Computed values

Within LAK, FePt₃ [P4/mmm] is found to have a DOS near EF (about ±0.4 eV) of 0.647 states/eV per atom and a largest on-site spin moment of 3.622 μB. Measurements on FePt3 (Cu3Au type, Pm-3m) find an ordered moment of 3.3 μB (for Fe, 0 K, saturation moment). Cs2TiGe3O9 [P63/m] was studied in PBE, where its volume equals 16.3 Å3/atom. Experimentally, it has a volume of 15.46 Å³/atom (diffraction). Within MS2, MnVAs2Br2 [Pm] is found to have a net magnetic moment μ of 0.69 μ_B/atom. Within LDA, yttrium oxychloride (YOCl) [P4/nmm] is found to have a calculated Eg of 4.70 eV. HfV₂TiSi₈ [Cm] (ε_biax = +0.5% in the (001) plane) was studied in r2SCAN, where its DOS near EF (about ±0.4 eV) equals 0.422 states/eV per atom, its strain energy per atom equals 0.522 meV atom⁻¹ and its avg. in-plane stress (+ = tension) equals 1.165 GPa. Within rev-vdW-DF2, W₂SeTe₃ [P3m1] is found to have a calculated Eg of 0.68 eV. Cd₅SSe₂Te₂ [Imm2] was studied in PBEsol (remark: doubtful), where its DOS near EF (about ±0.2 eV) equals 0.210 states/eV per atom. Within r2SCAN, NaLiAg2In4S8 [C2] (+1.5% biaxial strain in the (001) plane) is found to have a volume of 25.1 Å3/atom. Within PBE+U, SrCo₃O₄ [P1] is found to have a volume of 12.3 Å3/atom. B₁₃P₂ [R-3m] (8 GPa) was studied in SCAN, where its calculated Eg equals 0.00 eV. An isolated sheet of molybdenum diselenide (MoSe₂) was studied in PBE, where its electron affinity χ equals 3.87 eV. MoCoNiSi6 [P3m1] was studied in PBE (remark: doubtful: it includes the strain energy of another functional's geometry), where its ΔEf equals -0.23 eV per atom.